| crystal | symmetry | method | average volume per atom [Å³/atom] | expt. |
|---|---|---|---|---|
| orthorhombic Sr2Cu | Pnma | MACE-MPA-0 (machine-learned potential) | 39.0 | - |
| LiAgIn4Se6I2 | P1 | PET-MAD-S 1.6 (machine-learned potential) | 30.8 | - |
| orthorhombic Cu2SiSe3 | Imm2 | DFT (PBEsol) | 20.3 | - |
| hexagonal Cu6GaSn | P-6m2 | DFT (PBEsol) | 13.0 | - |
| tetragonal Cs3InBr4 | I4/mmm | r2SCAN meta-GGA | 45.8 | - |
| monoclinic ZrW2MoSe7S | Pm | rev-vdW-DF2 | 21.2 | - |
| rhombohedral Ba3Ca3AsP5 | R3 | HSE06 hybrid DFT | 29.4 | - |
| orthorhombic Mg4CuSe5 | Immm | PET-MAD-S 1.6 (machine-learned potential) | 19.9 | - |
| wurtzite BP | P63mc | PET-MAD-S 1.6 (machine-learned potential) | 11.7 | BP (F-43m): volume = 11.68 Å³/atom (diffraction) |
| monoclinic As3Te4 | C2/m | rVV10 | 29.3 | - |
| cubic LaY3Po4 | Pm-3m | PET-MAD-S 1.6 (machine-learned potential) | 32.8 | - |
| orthorhombic AgCu2Al4 | Fmm2 | HSE12s | 15.1 | - |